Computed values

formula, space group, case, theory, remark, result, measured
dhcp Al, P63/mmc, -, DFT (r2SCAN), -, average DOS within approximately ±0.2 eV of the Fermi level 0.361 states/eV per atom; average v_F 13.54 10⁵ m/s, -
ordered Hf0.5Ti0.5Si2, F222, "(110) facet, 8.5 Å film", DFT (PBEsol), -, average DOS within approximately ±0.2 eV of the Fermi level 0.613 states/eV per atom, -
ZrN (zirconium mononitride), P63/mmc, -, DFT (PBEsol), -, average DOS within approximately ±0.2 eV of the Fermi level 0.256 states/eV per atom, -
MnAs (manganese monoarsenide), Pnma, -, DFT (PBEsol), -, average DOS within approximately ±0.2 eV of the Fermi level 0.548 states/eV per atom; spin polarization near the Fermi level -43.56 %; largest atomic spin magnetic moment 1.705 μB, "MnAs (P63/mmc): ordered moment 3.3 μB (for Mn, 4 K, neutron diffraction)"
Pt3NiSi4, P21/m, "(010) surface, 7.1 Å film", DFT (PBEsol), -, average DOS within approximately ±0.2 eV of the Fermi level 0.369 states/eV per atom, -
tantalum titanium oxide TaTiO4, Cmmm, "(010) facet, 6.8 Å film", DFT (PBE), doubtful, average DOS within approximately ±0.2 eV of the Fermi level 0.328 states/eV per atom; spin polarization near the Fermi level 70.36 %, -
lanthanum antimonide La2Sb, I4/mmm, "(100) facet, 7.0 Å film", DFT (PBEsol), -, average DOS within approximately ±0.2 eV of the Fermi level 1.527 states/eV per atom, -
1T-TaSe2, P-3m1, "sheet, 2 layers", optB88-vdW, -, average DOS within approximately ±0.2 eV of the Fermi level 0.541 states/eV per atom, -